Compound  Space group  Case  observed  Method  Remark  Result
HfV3P2  I4mm  -1.5% biaxial strain in the (110) plane  -  r²SCAN  -  volume 13.6 Å^3/atom
Ge1 In6 N8 Zn1  P-42m  lattice parameters set to Sc6ZnGeN8 values  -  Hartree-Fock  -  calculated min. direct gap 7.777 eV
Ba2PI  P-3m1  -  -  GGA-PBEsol  -  compression modulus 27 GPa
VCuGa2  P4/mmm  -  -  PBEsol+DMFT  -  calculated bandgap energy 0.00 eV
SnS2  Pbcn  -  SnS2 (P-3m1): formation enthalpy = -0.577 eV/atom (298 K)  GGA-PBEsol  -  ΔE_f -0.28 eV atom⁻¹
rock-salt CaO  Fm-3m  -  smallest direct gap = 6.88 eV (NaCl structure, 2 K, at X)  DD-RSH-CAM  -  calculated min. direct gap 7.412 eV
Cd1 Cu2 Ge1 S2 Se2  Fmm2  under biaxial strain of -3.6% in the (001) plane, other dimensions fixed  -  SCAN+rVV10  -  calculated min. direct gap 0.658 eV
rubidium lithium iodide Rb4LiI5  R-3m  -  -  MACE-MPA-0 (machine-learned potential)  -  ΔE_f -1.54 eV atom⁻¹
magnesium cadmium selenide MgCdSe2  P-4m2  (100) biaxial strain, ε = +1.5%  -  GGA-PBEsol  without LO-TO splitting  top zone-centre optical mode 306 cm⁻¹
scandium vanadium oxide Sc3VO6  R3  -  -  MACE-MPA-0 (machine-learned potential)  -  volume 11.6 Å^3/atom
Tl2H2I3Br  Fmm2  -  -  r²SCAN  -  unit-cell edge length a 8.267 Å; b-axis length 11.28 Å; c lattice constant 11.24 Å; density 5.520 g/cc; average distance from each atom to its closest neighbor 2.256 Å
Cs2ZrBr3Cl3  P1  -  -  WC  doubtful  orientationally averaged effective hole mass (harmonic average) 1.945 m₀
rhodium niobium oxide RhNbO4  Cmmm  -  -  GGA-PBEsol  -  calculated bandgap energy 0.00 eV
intermetallic TaPt  Pmma  -  -  DFT-LDA  -  DOS within ~0.4 eV of E_F 0.762 states/eV per atom
C7 Ge5 Ti2  R3m  (0001) biaxial strain, ε = +1.2%  -  GGA-PBEsol  -  calculated min. direct gap 1.535 eV
Al3 Bi4 Ga3 P2  P3m1  -  -  GGA-PBEsol  -  softest optical mode frequency at q = 0 (negative if unstable) 20.77 cm⁻¹
Al1 As4 Ga1 In1 V1  Pm  +1.6% strain applied along the [100] axis  -  SevenNet-0 (machine-learned potential)  -  strain energy 1.139 meV per atom; σ_uniaxial (tensile > 0) 0.874 GPa
O4 Sb1 Y1  I41/amd  -  -  r²SCAN+D3(BJ)-ATM  -  orientationally averaged effective hole mass (harmonic average) 1.797 m₀
intermetallic NbIrZn  P-62m  -  -  PET-OMat-S (machine-learned potential)  without LO-TO splitting  top zone-centre optical mode 237 cm⁻¹
Ag4 Sc1 Sr2 Y1 Zn2  C222  -  -  HSE  without LO-TO splitting  top zone-centre optical mode 186 cm⁻¹
Be5 Mg1 S2 Te4  P3m1  -1.5% strain applied along the [0001] axis  -  HSE  -  volume 21.0 Å^3/atom
As4 Be1 Ge1 Mg1 Si1  I-4  -  -  SevenNet-0 (machine-learned potential)  -  compression modulus 62 GPa
Fe3Ti2Si  P-3m1  -  -  PET-OMAD-S (machine-learned potential)  -  volume 11.6 Å^3/atom
C4 Hf1 Si3  P-4m2  -  -  GGA-PBEsol  -  ΔE_f -0.09 eV atom⁻¹
intermetallic ScRh3  Pm-3m  -  volume = 14.93 Å³/atom (diffraction)  r²SCAN  -  volume 14.8 Å^3/atom
rubidium lead thallium bromide RbPbTlBr6  P312  under biaxial strain of +1.5% in the (11-20) plane, other dimensions fixed  -  evGW0@r²SCAN  -  calculated min. direct gap 3.984 eV
intermetallic IrNiCu  I4mm  under 10 GPa pressure  -  r²SCAN  -  relative volume variation -3.826 %
zirconium sulfide ZrS  Cmcm  -  -  HSE  -  ΔE_f -1.74 eV atom⁻¹
intermetallic VNi5  P4/mmm  -  -  r²SCAN+rVV10  -  DOS within ~0.2 eV of E_F 1.099 states/eV per atom; spin polarisation near the Fermi level -48.55 %; largest on-site spin moment 0.791 Bohr magnetons
Au2AgSn  Pm  -  -  HSE  -  DOS within ~0.2 eV of E_F 0.278 states/eV per atom; Fermi velocity averaged over the Fermi surface 10.44 10⁵ m/s
calcium gallium nitride CaGaN  P42/mmc  -  -  r²SCAN  -  DOS within ~0.2 eV of E_F 0.317 states/eV per atom
intermetallic NiAg5  Cmmm  (001) biaxial strain, ε = +0.75%  -  EAM (force field)  without LO-TO splitting  top zone-centre optical mode 186 cm⁻¹